First-principles data

* uzonite (As$_4$S$_5$): HSE06+D3 unit-cell parameter a 7.382 Å, b 8.251 Å, length of lattice vector c 8.129 Å, ρ$_{calc}$ 3.144 g/cm3, avg. NN distance r$_{NN}$ 2.239 Å, lattice parameter β (conventional cell) 101.1 °; vs observed: a = 7.98, b = 8.1, c = 7.14 Å (X-ray diffraction, on the paper's own axes), density = 3.385 g/cm³ (uzonite)
* Ge$_5$Te$_6$ [R$\bar{3}$m], +2% biaxial strain parallel to (0001): r²SCAN+rVV10 unit-cell parameter a 4.161 Å, length of lattice vector c 60.21 Å, ρ$_{calc}$ 6.229 g/cm3, avg. NN distance r$_{NN}$ 2.852 Å, shortest bond length from Te to its first coordination sphere 2.803 Å, strain perpendicular to the (0001) plane -2.545 %